Calculated properties

hybrid DFT (HSE06) gives MgNd2GeO6 (space group P2_1/c, monoclinic) a volume of 11.5 Å³ per atom.
DFT (r2SCAN) gives ordered IrGe0.5Si0.5 (space group P2_1/c, monoclinic) a volume of 14.8 Å³ per atom.
DFT (r2SCAN) gives Sn6Bi4La2O21 (space group I-42d, tetragonal) a volume of 13.9 Å³ per atom.
r²SCAN+rVV10 predicts that La7CsAs4Te2Se (space group I-4m2, tetragonal) has a volume of 33.2 Å³ per atom.
r²SCANh gives Sn4Be5Cu4Li5NaSiS20 (space group I-4, tetragonal) a volume of 19.0 Å³ per atom.
r²SCAN+U gives PbNi2V2O8 (space group R-3) a volume of 12.0 Å³ per atom.
DFT (r2SCAN) gives Ta4TiAlLa4TlO20 (space group P-1, triclinic) a volume of 15.0 Å³ per atom.
DFT (r2SCAN) predicts that Zn8Sr7NaO16 (space group Cm, monoclinic) has a volume of 13.6 Å³ per atom.
DFT-PBEsol predicts that PdRhLaP (space group Cmcm, orthorhombic) has a volume of 18.3 Å³ per atom.
DFT (r2SCAN) gives Zn8Mg30Li2O39 (space group Pmm2, orthorhombic) a volume of 9.5 Å³ per atom.
hybrid DFT (HSE06) predicts that WTl2O6 (space group P2_12_12_1, orthorhombic) has a volume of 13.4 Å³ per atom.
DFT (r2SCAN) gives KNa3Ga4Te8 (space group P21) a volume of 33.4 Å³ per atom.
DFT-PBEsol predicts that YBa31O31N (space group C2/m, monoclinic) has a volume of 20.5 Å³ per atom.
DFT (r2SCAN) predicts that SnPtCoMn (space group F-43m, cubic) has a volume of 15.3 Å³ per atom.
B3LYP predicts that Sn13AcLaBa13O42 (space group P1, triclinic) has a volume of 14.8 Å³ per atom.
r²SCAN+D4 predicts that TiSbTe4 (space group Cm, monoclinic) has a volume of 29.7 Å³ per atom.
Measurements on CeSiO4 (I41/amd) find a volume of 12.49 Å³/atom (diffraction). DFT (r2SCAN) gives stetindite (CeSiO4) a volume of 12.7 Å³ per atom.
r²SCAN+rVV10 gives BiRu3Sb5 (space group Pc, monoclinic) a volume of 21.7 Å³ per atom.
DFT (r2SCAN) gives Fe3Zn3B (space group Pm) a volume of 12.9 Å³ per atom.
DFT (r2SCAN) predicts that La4Ca5Ge10 (space group Amm2, orthorhombic) has a volume of 25.4 Å³ per atom.
r²SCANh predicts that Zn16Sn8Si8BiP31 (space group P1) has a volume of 20.9 Å³ per atom.
r²SCANh gives Zn23CuO24 (space group Cmmm, orthorhombic) a volume of 9.6 Å³ per atom.
DFT (r2SCAN) predicts that La2Mo6S9 (space group P-1) has a volume of 20.5 Å³ per atom.
Experimentally, Al2CdS4 (I-4) has a volume of 22.82 Å³/atom (diffraction). r²SCAN+rVV10 predicts that Al2CdS4 (space group P-3m1, trigonal) has a volume of 21.3 Å³ per atom.
r²SCAN+rVV10 predicts that K3NaIr8Zn4Ge8 (space group P4mm) has a volume of 19.2 Å³ per atom.
DFT (r2SCAN) predicts that SrP3 (space group C2/m, monoclinic) has a volume of 22.3 Å³ per atom.
DFT (r2SCAN) predicts that WNbC2 (space group P6_3/mmc, hexagonal) has a volume of 10.9 Å³ per atom.
DFT-PBEsol predicts that Sn3Ga4Ti12C8 (space group R3m, rhombohedral) has a volume of 13.8 Å³ per atom.
DFT (r2SCAN) predicts that Y6Ge4SiTe (space group Cmcm, orthorhombic) has a volume of 23.7 Å³ per atom.
When Fe2VSi (Fm-3m) is measured, the volume is 11.15 Å³/atom (diffraction). DFT (r2SCAN) gives Fe2VSi (space group Ama2) a volume of 11.8 Å³ per atom.
r²SCAN+rVV10 predicts that Mn4MgBa2KAs5 (space group P4mm, tetragonal) has a volume of 23.6 Å³ per atom.
Measurements on LaCoGe (P4/nmm) find a volume of 20.60 Å³/atom (diffraction). DFT (r2SCAN) gives LaCoGe (space group P4/nmm) (no spin) a volume of 20.6 Å³ per atom.